Simulation summary

Cu2HgPbSe4 [I-42m] was studied in GGA-PBEsol, where its lowest zone-center optical phonon frequency (negative if imaginary) equals 38.73 1/cm. cubic Cu3Pt [Pm-3m] was studied in HSEsol, where its DOS near EF (about ±0.2 eV) equals 0.253 states/eV per atom and its mean Fermi velocity ⟨vF⟩ equals 9.131 10⁵ m/s. Within SevenNet-l3i5 (machine-learned potential), D03 Fe3Ga [Fm-3m] (+6.75% shear strain between [001] and [110]) is found to have an E_strain of 15.63 meV/atom and a shear stress of 6.580 GPa. Within r2SCAN meta-GGA, monoclinic K2MgSTe2Zn [Cm] (remark: without LO-TO splitting) is found to have a highest Γ-point phonon frequency of 392 1/cm. Within GGA-PBEsol, GaPOSe2S [P1] is found to have an electron effective mass m* of 0.85 m_0. Within PBEsol+DMFT, trigonal S3Se3Sn2Ti [P3m1] is found to have a largest local d moment surviving at long times in the paramagnet of 0.028 Bohr magnetons and a max. instantaneous d moment of 1.431 Bohr magnetons. Within r2SCAN+D3(BJ), trigonal PtS2Se2Zr [P3m1] (on the lattice of TiPtS2Se2) (remark: without LO-TO splitting) is found to have a highest Γ-point phonon frequency of 355 1/cm. AlPOTe2Se [P1] was studied in r2SCAN meta-GGA (remark: doubtful), where its ε(0) equals 8.6. SrLaInSn [F-43m] was studied in HSE06 hybrid DFT, where its lowest zone-center optical phonon frequency (negative if imaginary) equals 93.76 1/cm. tetragonal ordered In0.25Ga0.75As [I-42m] (at 3 GPa) was studied in HSE06 hybrid DFT (remark: without LO-TO splitting), where its highest Γ-point phonon frequency equals 284 1/cm. monoclinic ordered Mg0.25Cd0.25Hg0.25Zn0.25S [Pm] was studied in evGW@r2SCAN, where its calculated direct gap Eg,dir equals 2.773 eV. Within r2SCAN+D3(BJ), triclinic ordered In0.75Ga0.25SeI [P1] is found to have a calculated density of 5.013 g/cm3, a mean NN distance of 2.579 Å, a length of lattice vector a of 7.954 Å, a b of 8.025 Å, a cell parameter along the c axis of 8.211 Å and a Ga–neighbour distance averaged over the 4 closest atoms of 2.484 Å. trigonal SSeSn [P-3m1] was studied in r2SCAN+D3(BJ), where its calculated electronic band gap equals 1.22 eV. When SSeSn (alloy, P-3m1) is measured, the band gap is 1.59 eV (nanostructure, diffuse reflectance). Within optB86b-vdW, wurtzite CdS [P63mc] (-1.5% uniaxial strain along [1-100]) is found to have an atomic volume of 25.3 Å³ per atom. Experimentally, unstrained CdS (P63mc) has a volume of 25.12 Å³/atom (diffraction). monoclinic Cl5F3Pd2 [Cm] (-2.4% biaxial strain in the (001) plane) was studied in r2SCAN meta-GGA, where its lowest zone-center optical phonon frequency (negative if imaginary) equals 59.00 1/cm. tetragonal AlIr2Mo [P4/mmm] was studied in GGA-PBEsol (remark: without LO-TO splitting), where its highest Γ-point phonon frequency equals 372 1/cm.